face-centered cubic metallic lead | r2SCAN+rVV10 | mean atomic volume 30 Å³/atom [experiment: volume 30.32 Å³/atom (diffraction)]
orthorhombic zinc monoantimonide (Pbca, No. 61) | PBE0 | mean atomic volume 25 Å³/atom [experiment: volume 24.41 Å³/atom (diffraction)]
matlockite-type strontium fluoride chloride (P4/nmm, No. 129) | MS2 | mean atomic volume 20 Å³/atom [experiment: volume 19.74 Å³/atom (diffraction)]
zirconium tin carbide MAX phase | rVV10 | mean atomic volume 18 Å³/atom
rock-salt rubidium iodide (Fm-3m, No. 225) | GGA-PBEsol | mean atomic volume 48 Å³/atom [experiment: volume 49.21 Å³/atom (diffraction)]
potassium lead chloride (P2_1/c, No. 14) | BEEF-vdW | mean atomic volume 30 Å³/atom [experiment: volume 27.44 Å³/atom (diffraction)]
Na2MoO4 (Fd-3m) | r2SCAN+D3 | mean atomic volume 13 Å³/atom [experiment: volume 13.50 Å³/atom (298 K, diffraction)]
Ba5In4Te4S7 (Imm2, No. 44) | BEEF-vdW | mean atomic volume 33 Å³/atom [experiment: volume 31.43 Å³/atom (293 K, diffraction)]
Ag7AsS6 (P213) | GGA-PBEsol | mean atomic volume 20 Å³/atom [experiment: volume 20.52 Å³/atom (diffraction)]
mercury dichloride (Pnma, No. 62) | r2SCANh | mean atomic volume 28 Å³/atom [experiment: volume 27.37 Å³/atom (diffraction)]
α-TiPt | r2SCAN+D4 | mean atomic volume 15 Å³/atom [experiment: TiPt (Pm-3m): volume 16.26 Å³/atom (diffraction)]
orthorhombic BaZn2As2 | optB88-vdW | mean atomic volume 24 Å³/atom [experiment: volume 23.19 Å³/atom (diffraction)]
YbAs (Fm-3m) | rVV10 | mean atomic volume 25 Å³/atom [experiment: volume 23.12 Å³/atom (diffraction)]
B33 ZrPt | revTPSS | mean atomic volume 19 Å³/atom [experiment: ZrPt (Pm-3m): volume 18.13 Å³/atom (diffraction)]
neodymium ditelluride (P4/nmm, No. 129) | AM05 | mean atomic volume 30 Å³/atom [experiment: volume 29.30 Å³/atom (diffraction)]
CeIn3 (Pm-3m, No. 221) | GGA-PBE | mean atomic volume 26 Å³/atom [experiment: volume 25.80 Å³/atom (diffraction)]